Computed values

## NaLiC2 (C2/c, No. 15), (001)-plane biaxial strain: -1.5%
PBE0@PBE results
computed Eg^dir: 5.577 eV

## GaAl3N4 (Pm)
GW (G0W0 from PBEsol) results
computed Eg^dir: 4.821 eV
observed: Al0.75Ga0.25N (alloy, wurtzite, P63mc): band gap = 5.25 eV (film, 300 K, deep-UV photoluminescence)

## Cs2RbAsBr6 (Fm-3m, No. 225), (001)-plane biaxial strain: +1.5%
HSE06@PBE results
computed Eg^dir: 3.704 eV

## GeSi5N8 (Pm, No. 6), uniaxial strain ∥ [010]: -3%
HSE06@PBE results
computed Eg^dir: 5.666 eV

## AlN (Fm-3m)
rev-vdW-DF2 results
computed Eg^dir: 5.471 eV
observed: AlN (F-43m): smallest direct gap = 5.93 eV (film, spectroscopic ellipsometry)

## GaAl4BN6 (P3m1, No. 156)
HSE06 results
computed Eg^dir: 4.794 eV

## Ba8Sb4OH2 (I4/mmm, No. 139), (001)-plane biaxial strain: +1.2%
PBEsol results
computed Eg^dir: 0.537 eV

## 4H-Ge (P63/mmc), +2.25% biaxial strain in the (0001) plane, other dimensions held
PBE0 results
remark: doubtful: the step to a band edge, which was taken from another method's bands, may not hold here
computed Eg^dir: 0.629 eV

## CdHgSSe (R3m, No. 160)
HSE06 results
computed Eg^dir: 0.784 eV

## Ge3Si (R3m)
HSE06 results
computed Eg^dir: 1.169 eV

## TiGeO4 (Cmmm, No. 65), (100)-plane biaxial strain: -1%
B3LYP results
computed Eg^dir: 3.114 eV

## CdBeSSe (P3m1, No. 156)
HSE06 results
computed Eg^dir: 1.958 eV

## Ga4Al2P3As3 (Cm), +3% uniaxial strain along [010], other dimensions held
PBE results
computed Eg^dir: 0.737 eV

## Ge2Ga2O5 (P-3m1, No. 164)
r²SCAN results
computed Eg^dir: 1.255 eV

## PbHfS3 (Pnma), -0.5% uniaxial strain along [010]
HSE06@PBE results
computed Eg^dir: 2.401 eV

## lonsdaleite elemental silicon, +2.4% axial strain along [1-100] at fixed cross-section
PBE results
computed Eg^dir: 0.679 eV
observed: Si (Fd-3m): smallest direct gap = 3.29 eV (at 300 K, by electroreflectance, on a single crystal)

## GeS2 (I-42d)
HSE06@PBE results
computed Eg^dir: 3.593 eV

## As2S2Te (I41md, No. 109)
HSE06@PBE results
computed Eg^dir: 1.204 eV

## Ba2SrTi3O9 (Cmmm, No. 65), under 5 GPa
GLLB-SC results
computed Eg^dir: 3.913 eV

## InGa3Se2S2 (P3m1, No. 156), under 4.5 GPa
HSE06@PBE results
computed Eg^dir: 1.932 eV

## HfSnS2Se2 (P3m1, No. 156)
HSE06@PBE results
computed Eg^dir: 1.646 eV

## wurtzite tin monocarbide, +1.5% equibiaxial strain in (0001), other strain components zero
PBE0@PBE results
computed Eg^dir: 1.976 eV

## MgZnO2 (P3m1, No. 156), +3% equibiaxial strain in (0001), other strain components zero
PBE results
computed Eg^dir: 1.590 eV
observed: MgZnO2 (alloy, P63mc): band gap = 4.5 eV (film)

## SnGe3SSe3 (Pm)
rev-vdW-DF2 results
computed Eg^dir: 0.864 eV

## MgZn2O3 (P-3m1, No. 164), under 12 GPa
PBE results
computed Eg^dir: 2.057 eV
observed: MgZn2O3 (alloy, P63mc): band gap = 3.99 eV (film, optical transmission)

## Ga3Al2As5 (R3m, No. 160)
HSE06 results
computed Eg^dir: 1.777 eV
observed: Al0.40Ga0.60As (alloy, F-43m): band gap = 1.92 eV (film, 296 K, band-edge photoluminescence peak energy, composition by AES)

## Ca3MgF8 (Cmmm, No. 65)
LDA (VWN) results
computed Eg^dir: 6.195 eV

## GeSiN2O (Cm), -2.4% uniaxial strain along [001]
HSE06@PBE results
computed Eg^dir: 5.224 eV

## vacancy-ordered double perovskite Cs2PtCl6 (Fm-3m), -0.75% biaxial strain in the (001) plane
WC results
computed Eg^dir: 1.941 eV
observed: unstrained Cs2PtCl6 (Fm-3m): optical gap = 2.16 eV (powder)

## Na4H3F (P4/mmm), +0.75% shear strain between [110] and [001]
BLYP+D3(BJ) results
computed Eg^dir: 5.277 eV

## Li2NbTaO6 (R-3)
GW (G0W0 from PBE) results
computed Eg^dir: 4.187 eV

## indium monophosphide (InP) (P63mc, No. 186), lattice fixed to that of InAs
HSE06 results
computed Eg^dir: 0.741 eV
observed: InP (P63mc): band gap = 1.42 eV (nanostructure, 300 K, photoluminescence)